First-principles data

Au2Cu2Sn (No. 107), neutral Cu_Au (10-fold site), supercell size: 25 atoms, reference: pure elements by DFT (r2SCAN) => formation energy 0.4 eV
CaLu2O4 (Cmcm) by MACE-MPA-0 (machine-learned potential) => volume per atom 13 Å³/atom; vs measured: CaLu2O4 (Pnma): volume 13.29 Å³/atom (diffraction)
Sr2ZnPAs (P21/m) by DFT-PBEsol => formation energy per atom -0.9 eV per atom
Ca2Ga7Ge (P-4m2) by DFT-PBEsol => density of states within about 0.4 eV of the Fermi energy 0.284 states/eV per atom
In2Ga2S3Se (No. 8), two-dimensional crystal, number of layers: 2 by r2SCAN+D3(BJ) => cleavage energy 0.3 J/m2
Ru5Ni3 (P-6m2) by SevenNet-0 (machine-learned potential) => formation energy per atom 0.1 eV per atom
PtAg2 (No. 164), (10-11) surface plane, t_film = 9.2 Å by DFT-PBEsol (remark: doubtful) => density of states within about 0.2 eV of the Fermi energy 0.418 states/eV per atom
MgRh2Al (No. 123) by PET-OMAD-S (machine-learned potential) => lowest optical phonon frequency at Γ (imaginary shown as negative) 135.6 cm-1
BaSr3Pd (No. 107) by DFT-PBEsol => density of states within about 0.2 eV of the Fermi energy 0.698 states/eV per atom, Hill shear modulus 10.38 GPa, Young's modulus E in the Hill approximation 25.51 GPa, elastic stiffness c11 36.63 GPa, elastic stiffness c12 10.21 GPa, elastic stiffness c13 7.69 GPa
Mg2PtAg3O6 (No. 12), (100) surface plane, t_film = 7.6 Å by mBEEF => WF 5.8 eV
PtCu3 (P63/mmc) by DFT (r2SCAN) => cell length a 5.220 Å, unit cell dimension c 4.237 Å, mass density 12.81 g/cm3, average nearest-neighbor distance ⟨d_NN⟩ 2.574 Å, minimum distance between any two atoms 2.563 Å
Rh2Pd (No. 164), (0001) surface plane, t_film = 13.2 Å by DFT (r2SCAN) => WF 5.3 eV
MoGeO2 (No. 166), (11-20) surface plane, t_film = 4.2 Å by hybrid DFT (HSE06) (remark: doubtful: it includes the strain energy of another functional's geometry) => γ_surf 1.1 J/m2
HfCoSi (Pnma), neutral Si interstitial, 24-atom cell, from the pure elements by DFT-PBEsol => formation energy 2.8 eV
Sc4BiAs2 (No. 11) by vdW-DF2 => density of states within about 0.4 eV of the Fermi energy 0.684 states/eV per atom
WMoRh2 (No. 25), neutral Va_Rh (site 2 of 2), supercell size: 32 atoms, reference: pure elements by AM05 (remark: doubtful: it includes the strain energy of another functional's geometry) => formation energy 3.9 eV
Th3P4-type La3Se4 by hybrid DFT (HSE06) => density of states within about 0.4 eV of the Fermi energy 0.597 states/eV per atom
TaRuRhGa (No. 119), (100) surface plane, t_film = 8.2 Å by HISS => density of states within about 0.2 eV of the Fermi energy 0.476 states/eV per atom
In2Ga3Al2Sb7 (No. 44), neutral Al_i, supercell size: 28 atoms, reference: pure elements by r2SCAN+D3(BJ)-ATM (remark: doubtful) => formation energy 2.4 eV
Tl2RuCl2Br4 (No. 12), (110) surface plane, t_film = 22.6 Å by DFT-PBEsol => γ_surf 0.1 J/m2
monoclinic wolframite-type CuWO4 (P2/c), (010) surface, 11.0 Å film by HSEsol (remark: not the ground state) => total magnetic moment per atom 0.2 μB per atom
K4PtP2 (No. 166), Ba_K (6-fold site), 1-in-16 replacement by HSE12s (remark: doubtful: a missing or small moment may come from starting with too little spin, or none) => density of states within about 0.4 eV of the Fermi energy 0.604 states/eV per atom
LaRhSn3 (No. 107), (100) surface plane, t_film = 9.5 Å by hybrid DFT (HSE06) => theoretical band gap E_g 0.0 eV
In6N5As (No. 8), neutral As_N (site 2 of 3), supercell size: 36 atoms, reference: pure elements by r2SCAN+D3(BJ)-ATM+SOC (remark: doubtful: it includes the strain energy of another functional's geometry) => formation energy 0.9 eV
BaAg2Al (No. 166), (10-10) surface plane, t_film = 7.9 Å by DFT (r2SCAN) => average nearest-neighbor distance ⟨d_NN⟩ 2.827 Å, film thickness (nucleus to nucleus) 6.447 Å, minimum distance between any two atoms 2.601 Å
potassium metaborate (No. 167), Sn_B, 1-in-12 replacement by DFT-PBEsol => substitution energy E_sub 5.3 eV
Hf3ZrS2Se6 (No. 6), two-dimensional crystal, 1-layer-thick film by HSE06+D3 => theoretical band gap E_g 1.3 eV
Au8AgZn6 (No. 148), (0001) surface plane, t_film = 10.6 Å by DFT-PBEsol => γ_surf 0.8 J/m2
TbNi4Au (No. 216), neutral Au_Ni, supercell size: 24 atoms, reference: pure elements by PET-OMat-S (machine-learned potential) => formation energy -0.2 eV
AcHgO6I (No. 149), neutral Ac_i, supercell size: 27 atoms, reference: pure elements by hybrid DFT (HSE06) (remark: doubtful: it includes the strain energy of another functional's geometry) => formation energy -1.1 eV
AgHg2AlSe4 (No. 121) by PET-OMat-S (machine-learned potential) => volume per atom 28 Å³/atom
KTiS2 (No. 160), (11-20) surface plane, t_film = 3.5 Å by DFT-PBEsol (remark: doubtful: the cell's symmetry or starting geometry may have kept it from a lower structure) => γ_surf 0.3 J/m2